BiAsO4 (space group I41/a) | DFT-PBEsol | computed E_g (direct): 2.963 eV
BN (space group Fmm2), +1.5% biaxial strain in the (010) plane | GFN1-xTB (tight binding) | computed E_g (direct): 3.739 eV; vs measured: BN (hexagonal layered, P63/mmc): smallest direct gap = 6.36 eV (film, 300 K, photocurrent excitation spectroscopy)
tetragonal AlInSb2 (space group P-4m2), -0.75% uniaxial strain along [001] | SCAN | computed E_g (direct): 0.880 eV
alpha-B3LaO6, +2.4% biaxial strain in the (001) plane | HSE06@PBE | computed E_g (direct): 7.887 eV